Calculated properties

Calculations on LuGaAl2S6 in R3m with DFT-r2SCAN yield a lowest optical-branch frequency at the BZ center (negative for an imaginary mode) of 20.54 1/cm, an average ε∞ of 5.278 and a mean long-wavelength refractive index of 2.297.
Calculations on KRbGa2Te4 in I422 with DFT-r2SCAN yield an enthalpy of formation of -0.85 eV atom⁻¹.
Calculations on Pb2Sn2HgS5 in Cm (+1.5% biaxial strain in the (010) plane, other dimensions held) with DFT-r2SCAN yield a ΔE vs. the undeformed cell of 3.601 meV/atom and an average in-plane stress (σxx + σyy)/2 (tensile > 0) of 1.417 GPa.
Calculations on InGa3PSb3 in P3m1 with DFT-r2SCAN (remark: without LO-TO splitting) yield an ω_max(Γ) of 338 1/cm.
With PET-OMat-S (machine-learned potential), we obtain for Sr2BeAs2 in Cmc21 a Hill shear modulus of 24.41 GPa, a VRH Young's modulus of 60.75 GPa, an isotropic Poisson ratio (VRH) of 0.244, a polycrystalline longitudinal sound velocity of 4.188 km/s, a speed of sound (shear waves, polycrystal) of 2.436 km/s and a Debye temperature from elastic wave velocities of 268.3 K.
Calculations on SrAu2Sn in R-3m with DFT-PBEsol yield an enthalpy of formation of -0.55 eV atom⁻¹.
With DFT-HSE06, we obtain for CdNiC2O6 in R-3 (-1% biaxial strain in the (0001) plane) an εzz (z normal to the (0001) plane) of 1.211 %.
Calculations on FeMn3Al4 in P4/mmm with DFT-PBEsol (remark: doubtful: it relaxed to a cell whose proportions differ from the given one's by over 8%) yield a C13 of 136.2 GPa, a C33 of 153.8 GPa, a C44 of 138.5 GPa, a maximum site-projected spin moment of 2.036 μB, an isotropic Poisson ratio (VRH) of 0.278 and a polycrystalline longitudinal sound velocity of 6.866 km/s.
With r²SCAN+D3(BJ)+SOC, we obtain for HgCd2SSe2 in P3m1 an enthalpy of formation of -0.61 eV atom⁻¹.
Calculations on SrHg2Al2 in Fmmm with DFT-PBEsol yield a computed bandgap of 0.00 eV.
When AgInS2 (chalcopyrite, I-42d) is measured, the Debye temperature is 201 K. With DFT-r2SCAN, we obtain for AgInS2 in P3m1 a C33 of 141.2 GPa, a C44 of 9.15 GPa, an isotropic Poisson ratio (VRH) of 0.388, a polycrystalline longitudinal sound velocity of 4.153 km/s, a speed of sound (shear waves, polycrystal) of 1.779 km/s and a Debye temperature from elastic wave velocities of 214.7 K.
Calculations on AgScSiSe4 in I-4 with PET-MAD-S 1.6 (machine-learned potential) yield a cell volume per atom of 26.1 Å³ per atom.
With r²SCAN+D3(BJ)-ATM, we obtain for AlGaSe5 in I-4 (at 1.5 GPa) (remark: without LO-TO splitting) an ω_max(Γ) of 392 1/cm.
With DFT-PBEsol, we obtain for cesium hexabromohafnate in R-3m (remark: without LO-TO splitting) an ω_max(Γ) of 198 1/cm.
With DFT-PBEsol, we obtain for Nb2WMo in Pmmm a density of electronic states g(E) within roughly 0.2 eV on either side of the Fermi level of 0.618 states/eV per atom, an average Fermi velocity of 7.308 10⁵ m/s, a Hill shear modulus of 86.55 GPa, a VRH Young's modulus of 232.1 GPa, an isotropic Poisson ratio (VRH) of 0.341 and a polycrystalline longitudinal sound velocity of 5.504 km/s.
In the lab, unstrained ThNF (R-3m) shows a band gap of 3.0 eV (approximate experimental value). Calculations on thorium nitride fluoride in R-3m (+2.25% biaxial strain in the (0001) plane, other dimensions held) with DFT-r2SCAN yield a computed bandgap of 2.60 eV.
With DFT-PBEsol, we obtain for Co2Fe3 in C2/m a volumetric mass density of 8.632 g cm⁻³, a mean NN distance of 2.417 Å, a lattice parameter a of 11.54 Å, a lattice parameter b of 3.946 Å, a unit-cell edge length c of 2.437 Å and a cell angle beta (conventional cell) of 98.19 °.
Calculations on Fe2PtPd in P4/mmm (+1.6% biaxial strain in the (001) plane) with EAM (force field) yield a cell volume per atom of 13.0 Å³ per atom.
Calculations on SnGe3SeTe3 in Pm (-1% biaxial strain in the (001) plane) with rVV10 yield a lowest optical-branch frequency at the BZ center (negative for an imaginary mode) of 17.02 1/cm.
Calculations on InB3P2As2 in Amm2 with DFT-HSE06 yield an enthalpy of formation of 0.13 eV atom⁻¹.
With DFT-HSE06, we obtain for Na2ThAu2Se4 in C2/m a computed min. direct gap of 0.675 eV and a directionally averaged hole effective mass (harmonic mean) of 0.314 m_e.
Calculations on Cu2ZnGeSe2Te2 in Fmm2 (on the lattice of Cu2CdGeSe2Te2) with DFT-HSE06 (remark: doubtful) yield a computed min. direct gap of 0.298 eV.
With DFT-PBEsol, we obtain for CoPtSi4 in P4/mmm (at 9 GPa) a c-axis resistivity–mean free path product of 17.15 10⁻¹⁶ Ω m².
With B3LYP, we obtain for SrMg2As2 in P-3m1 a computed bandgap of 2.54 eV.